Simulation summary

HSE06 gives the indium gallium telluride InGaTe5 in I-4 a calculated E_g of 1.7 eV.
r2SCAN predicts that the Co-Al compound Co7Al2 in P-3m1 has an elastic constant C13 of 81.13 GPa, an elastic constant C33 of 352.1 GPa, an elastic constant C44 of 88.36 GPa, a largest local magnetic moment (spin contribution) of 2.141 Bohr magnetons, a VRH Poisson's ratio of 0.268 and a longitudinal acoustic velocity (polycrystalline average) of 6.393 km s⁻¹.
v2-sregTM predicts that Gd2MnFe2 in Immm (remark: doubtful: the cells may be in different spin or electronic states, so their differences needn't come from the stated change) has a density of states N(E) averaged over approximately E_F ± 0.2 eV of 1.167 states/eV per atom, a spin polarisation in the vicinity of the Fermi level of 8.44 % and a largest local magnetic moment (spin contribution) of 7.031 Bohr magnetons.
r2SCAN predicts that the V-Pd-Pt compound V2Pd5Pt in I4/mmm (remark: not the ground state) has a net magnetic moment μ of 0.3 Bohr magnetons per atom.
HSE06 gives the vanadium phosphide VP in I41md a lowest zone-center optical phonon frequency (negative if imaginary) of 240.6 cm-1.
DD-PBE0 predicts that CaAgSeBr in R-3m (on the lattice of CaAgSeI) has a calculated E_g of 3.2 eV.
r2SCAN gives the magnesium nickel sulfide MgNi3S4 in P-43m a formation enthalpy of -0.4 eV per atom.
PBEsol predicts that Na4Ag2BrCl5 in Cmmm has a m_e* of 0.34 m₀.
r²SCAN+D3(BJ) gives the Zr-Ti-Nb compound Zr2TiNb6 in Fmmm (at a pressure of 3 GPa) a density of states N(E) averaged over approximately E_F ± 0.2 eV of 1.478 states/eV per atom.
PET-MAD-S 1.6+D3(BJ) (machine-learned potential) gives LiAgTeBr6 in R3 a Hill-averaged shear modulus G_H of 8.33 GPa, a Hill-averaged Young's modulus of 21.25 GPa, a highest Gamma-point phonon wavenumber of the calculated cell of 239.1 cm-1 and a VRH Poisson's ratio of 0.276.
WC predicts that Ga5P2As3 in I-4m2 has a calculated smallest direct gap of 0.867 eV. Experiment gives GaAs0.6P0.4 (alloy, F-43m) a band gap of 1.91 eV (300 K).
r2SCAN gives the calcium gallium nitride CaGaN in P42/mmc a volumetric mass density of 4.085 g/cm3, a mean nearest-neighbour distance of 2.148 Å, a unit-cell parameter a of 3.884 Å, a c lattice constant of 6.674 Å and a mean bond length between the Ga site and its 2 nearest neighbours of 1.942 Å. Experimentally, CaGaN (phase not stated) has a density of 4.268 g/cm³ (tetragonal, X-ray density).
BEEF-vdW gives LaZnGe3 in I-4m2 a mean atomic volume of 22 Å³ per atom.
r²SCANh predicts that Mg3BN3 in P4/mmm (under uniaxial strain of +2% in the [001] direction) has a mean atomic volume of 11 Å³ per atom. Measurements on unstrained Mg3BN3 (P63/mmc) find a volume of 12.46 Å³/atom (diffraction).
HISS predicts that the silver magnesium gallium oxide AgMg2GaO4 in I-42m has a m_e* of 0.36 m₀.
LDA predicts that GeIn2Te4 in R-3m has a formation enthalpy of -0.2 eV per atom.
HSE06 predicts that ordered Sc0.6Al0.4N in R-3m ((0001)-plane biaxial strain: +1%) has a lowest zone-center optical phonon frequency (negative if imaginary) of 123.9 cm-1.
r2SCAN predicts that the lithium oxide Li2O in P42/mnm ((110)-plane biaxial strain: -3.6%) has an out-of-plane strain ε_⊥ for the (110) orientation of 0.958 %.
SevenNet-l3i5 (machine-learned potential) predicts that the calcium zinc oxide CaZn7O8 in P3m1 ((10-10)-plane biaxial strain: +2.25%, cell clamped out of plane) has a strain-induced change in total energy of 10.22 meV per atom and an average in-plane stress (σ_xx + σ_yy)/2 (tensile > 0) of 5.376 GPa.
SG4 predicts that Na2RbPS4 in I-42m has a lowest zone-center optical phonon frequency (negative if imaginary) of 56.08 cm-1, an average high-frequency dielectric constant of 3.629, a n_avg (long-wavelength limit, mean over directions) of 1.905 and an optical anisotropy Δn (n_e − n_o) of 0.013.
SevenNet-l3i5 (machine-learned potential) gives the Ti-Ta compound TiTa7 in P4/mmm a lowest zone-center optical phonon frequency (negative if imaginary) of 75.33 cm-1.
PBEsol gives the Sc-Pd-Ga compound ScPdGa in P-6m2 a compression modulus of 112 GPa.
PBEsol gives the Re-Fe-Ni compound ReFeNi in P3m1 (remark: not the ground state) a lowest zone-center optical phonon frequency (negative if imaginary) of 97.77 cm-1.
r²SCAN+D3(BJ) gives WMoS3Se in P3m1 (+3.6% strain along the [0001] axis, no transverse cell relaxation) a lowest zone-center optical phonon frequency (negative if imaginary) of 21.70 cm-1.
r2SCAN gives MgY2SiN4 in I-42m a lowest zone-center optical phonon frequency (negative if imaginary) of 170.1 cm-1, an average high-frequency dielectric constant of 5.572, a n_avg (long-wavelength limit, mean over directions) of 2.361 and an optical anisotropy Δn (n_e − n_o) of 0.069.
PBEsol predicts that the cesium yttrium telluride CsYTe2 in R3m (remark: doubtful) has a hole conductivity effective mass (directional harmonic mean) of 0.380 m₀.
HSE06 gives In3GaP3As in Amm2 a calculated smallest direct gap of 1.187 eV.
LDA gives the cobalt aluminum silicide Co2AlSi2 in P-3m1 a formation enthalpy of -0.6 eV per atom.
r2SCAN gives ordered CdBr1.5Cl1.5 in C2 (at a pressure of 1.5 GPa) a calculated smallest direct gap of 2.728 eV.
r2SCAN gives BiCuOS in P4/nmm a formation enthalpy of -0.8 eV per atom.
DD-RSH-CAM gives CdZn2PBr3 in Pm a calculated E_g of 3.4 eV.
HISS gives α-Ti in P63/mmc (-2% uniaxial strain along [0001]) a calculated E_g of 0.0 eV. As measured, unstrained Ti (P63/mmc) has a band gap of 0 eV (a metal, no gap).